Crystal; Symmetry; Case; Theory; Remark; Volume [Å³/atom]; expt.
LaCoPtAs2; I-4m2; -; r2SCAN meta-GGA; doubtful; 19; -
Mg4As2O; I4/mmm; -; DFT (PBEsol); -; 16; -
TiZr4S3Se7; P3m1; -; HSE06+D3(BJ); -; 22; -
ZrIrAl; P63/mmc; -; r2SCAN+rVV10; -; 17; -
ZnBiP; I212121; -; r2SCAN+SOC; -; 24; -
K2LiScI6; I4/m; -; PET-OMat-S (machine-learned potential); -; 39; -
Cs2MgI4; I4/mmm; -; r2SCAN meta-GGA; -; 47; -
GaSc4N5; Imm2; -; mBEEF; -; 14; -
PbGe; Pmm2; -; DFT (PBEsol); -; 32; -
WVSiGe3; Cm; -; PET-OMAD-S (machine-learned potential); -; 14; -
Ru3RhAl4; Pmmm; -; r2SCAN meta-GGA; -; 13; -
Mn3FeRu2Ni3Ga3; Imm2; -; r2SCAN+rVV10; -; 12; -
chalcopyrite CuGaSe2; I-42d; -1.6% uniaxial strain along [100]; DFT (PBEsol); -; 21; unstrained CuGaSe2 (I-42d): volume = 21.76 Å³/atom (293 K, diffraction)
Pt3Ir3GeSi2; P-62m; -; HSE06 hybrid DFT; -; 14; -
TiPdGe; P-62m; (0001)-plane biaxial strain: +3.6%; DFT-LDA; -; 15; unstrained TiPdGe (P-62m): volume = 15.52 Å³/atom (293 K, diffraction)
TaGa; Cmmm; -; OFR2; -; 16; -
ScMo2B6; P6/mmm; -; LAK; -; 9; -
BaYSe2F; P4/mmm; (001)-plane biaxial strain: -3%; PET-MAD-S 1.6 (machine-learned potential); -; 26; -
CsBe4P3; P4/mmm; uniaxial strain ε = +1% along [100]; MACE-MPA-0 (machine-learned potential); -; 17; -
ZrVAg; P4/nmm; at a pressure of 7.5 GPa; AM05; -; 16; -
Y2HfN3; P-3m1; -; r2SCAN meta-GGA; -; 13; -
Sc2InAlC; P4/mmm; -; rMS-RPBEl; -; 17; -
ScTi5W2Zn4; I4/mmm; -; r2SCAN+D3(BJ); -; 16; -
CaClI; C2/m; -; PBEsol+D3; -; 32; -
half-Heusler TiPtGe; F-43m; (110)-plane biaxial strain: -3%; r2SCAN meta-GGA; -; 17; -
CdGaAsS; R3m; -; HSE06 hybrid DFT; -; 24; -
Cd4Hg2Se2TeS3; C2; -; r2SCAN+rVV10; -; 28; -
SrMgPd2; R-3m; -; r2SCAN meta-GGA; -; 23; -
PdSb2 (palladium diantimonide); Pnnm; uniaxial strain ε = +2.4% along [010]; WC; -; 24; unstrained PdSb2 (Pa-3): volume = 22.51 Å³/atom (diffraction)
L10 NbIr; -; uniaxial strain ε = -0.5% along [100]; DFT (PBEsol); -; 16; unstrained NbIr (P4/mmm): volume = 15.66 Å³/atom (diffraction)
YHBr2; P63/mmc; -; HSE06+D3; -; 23; -
SrAuCuGe2; I-4m2; (001)-plane biaxial strain: +0.75%; DFT-LDA; -; 19; -